HSEsol predicts that CdCl2-type NiI2 in R-3m has a V/N of 29.9 Å³ per atom.

HSE06 gives orthorhombic LiInS$_2$ a V/N of 22.9 Å³ per atom. Experimentally, LiInS2 (Pna21) has a volume of 22.43 Å³/atom (diffraction).

r2SCAN+rVV10 predicts that NaB15 in Imma has a V/N of 7.9 Å³ per atom. When NaB15 (Imma) is measured, the volume is 7.92 Å³/atom (diffraction).

PET-OMATPES (a learned potential that was trained on r2SCAN), at its own relaxed structure and not DFT's predicts that ScAg$_2$ in No. 139 has a V/N of 18.6 Å³ per atom.

PBEsol predicts that Th$_7$Rh$_3$ in No. 186 has a V/N of 26.3 Å³ per atom. When Th7Rh3 (P63mc) is measured, the volume is 27.40 Å³/atom (diffraction).

optB88-vdW gives NaLuS$_2$ in No. 166 a V/N of 21.6 Å³ per atom. In the lab, it shows a volume of 21.49 Å³/atom (293 K, diffraction).

PET-MAD (a learned potential that was trained on r2SCAN), at its own relaxed structure and not DFT's gives ZrSi2 in Cmcm a V/N of 16.7 Å³ per atom. When it is measured, the volume is 16.79 Å³/atom (diffraction).

BLYP predicts that BaCuB2O5 in C2 has a V/N of 14.2 Å³ per atom. As measured, it has a volume of 13.04 Å³/atom (diffraction).